(0001)-oriented rhombohedral Ca2Al7 surface (R-3m, rhombohedral)
functional: DFT (r2SCAN)
surface energy: 0.8 J/m²

(10-14)-oriented rhombohedral Sc2PS surface (R-3m, rhombohedral)
functional: DFT (r2SCAN)
surface energy: 0.8 J/m²

monoclinic SnGe2O6 (C2/c, monoclinic), bromine in an interstitial position
functional: the study of a defect (r2SCAN, against HSE06's band edges)
defect's formation energy in mid-gap, under the growth that favours it: 3.36 eV
interstitial's formation energy in mid-gap, from its element: 2.28 eV

HfNb5C6 (C2/m), interstitial O
functional: DFT (r2SCAN)
change of the cell's net moment with one O atom added: 0.00 μB

rhombohedral Mg2Co3O8 (R-3m, rhombohedral)
functional: DFT (r2SCAN)
remark: the magnetic order is undecided
largest atomic moment: 0.80 μB
magnetisation: 0.28 T
lead of parallel spins over the best other order: 1 meV per magnetic atom

trigonal LiLa12Ag3Ge4S28 (P3, trigonal)
functional: r2SCANh
volume: 23 Å³ per atom

Pt2Te3 (R-3m), (0001) surface
functional: RPBE
adsorption energy of OH by RPBE: 1.35 eV
adsorption energy of OOH by RPBE: 4.63 eV
adsorption energy of OH less that of OOH by RPBE: -3.274 eV

trigonal ZnZrB4C16N16 (P-3m1, trigonal)
functional: r2SCAN+rVV10
formation energy: 0.2 eV per atom

(001)-oriented triclinic Ca2Zn(PO4)2 surface (P-1, triclinic)
functional: DFT (r2SCAN)
surface energy: 0.4 J/m²

rhombohedral CdIn4As4Se (R3m, rhombohedral)
functional: r2SCANh
net magnetic moment: 0.0 μB per atom

trigonal CoAs2O6 (P-31m, trigonal)
functional: hybrid DFT (HSE06)
calculated least direct gap: 4.03 eV
calculated band gap with spin-orbit coupling: 3.98 eV

(001)-oriented orthorhombic Sr3IrZn3 surface (Imm2, orthorhombic), slab: large
functional: RPBE
adsorption energy of Cl by RPBE: -2.52 eV
adsorption energy of OH by RPBE: -1.58 eV
adsorption energy of Cl less that of OH by RPBE: -0.937 eV

monoclinic V5C2 (C2/c, monoclinic)
functional: DFT (r2SCAN)
formation energy: -0.5 eV per atom

orthorhombic Sr2Mg5Ag5 (Pmmm, orthorhombic)
functional: r2SCAN+rVV10
bulk modulus: 49 GPa

(100)-oriented monoclinic Lu2Mo4O15 surface (P2_1/c, monoclinic)
functional: DFT (r2SCAN)
ionization potential: 8.5 eV

Y5Ga2Sb (I4/mcm)
functional: hybrid DFT (HSE06)
calculated band gap: 0.0 eV

trigonal Zr2N (P-3m1, trigonal)
functional: DFT (r2SCAN)
volume: 16 Å³ per atom

Pd6CuGa2 (P42/mnm), (301) surface
functional: DFT (r2SCAN)
work function: 4.8 eV

Zr6CN (P-31c), dilute Co solute
functional: DFT-LDA
heat of solution of Co: -0.49 eV
heat of solution of Co at saturation: 0.52 eV
change of volume by one atom of Co: 5.1 Å³

trigonal InCrTeO6 (P-31c, trigonal)
functional: r2SCAN+U+rVV10
bulk modulus: 181 GPa

NdIn3Al8Sb12 (P1)
functional: HSEsol
remark: 4f moments left out
net magnetic moment: 0.0 μB per atom

trigonal Sr24CrHf5O36 (P-3, trigonal)
functional: r2SCAN0
formation energy: -3.1 eV per atom

(100)-oriented cubic Fe13Ge3 surface (Pm-3m, cubic)
functional: RPBE
adsorption energy of whole N2 in RPBE: -0.24 eV

tetragonal LiPdBi (I4mm, tetragonal)
functional: DFT (r2SCAN)
net magnetic moment: 0.0 μB per atom

orthorhombic Sc5Pt4Ge6 (Immm, orthorhombic)
functional: DFT (r2SCAN)
net magnetic moment: 0.0 μB per atom

(114)-oriented tetragonal Ir4Zn3Si surface (I4/mmm, tetragonal)
functional: DFT (r2SCAN)
surface energy: 2.0 J/m²

tetragonal ThBi2 (P4/nmm, tetragonal)
functional: r2SCAN+rVV10
density: 11.34 g/cm³
energy above competing phases: -56 meV/atom
cohesive energy: 4.51 eV/atom
states at Fermi level: 0.35 per eV per atom

cubic ordered Mg0.25Cd0.75S (P-43m, cubic), neutral vacancy on the sulfur sublattice
functional: DFT (r2SCAN)
change of the net moment by a vacancy: 0.00 μB

(201)-oriented tetragonal LiRh2Si2 surface (P4/mbm, tetragonal)
functional: DFT (r2SCAN)
work function: 4.5 eV

FeCo (Fd-3m), dilute Pt solute
functional: DFT (r2SCAN)
heat of solution of Pt: -0.21 eV
heat of solution of Pt at saturation: 0.21 eV
change of volume by one atom of Pt: 5.1 Å³

(111)-oriented monoclinic ZrSnO4 surface (P2/c, monoclinic), against: InP
functional: band alignment (HSE06, as a correction to r2SCAN)
remark: about 0.4 eV less on a face of like energy
barrier for holes from InP by HSE06: 2.90 eV

Föppl-structure Li2O2
functional: hybrid DFT (HSE06)
calculated band gap: 4.5 eV
lab value: optical gap 3.0 eV (powder, 295 K, UV/Vis diffuse reflectance)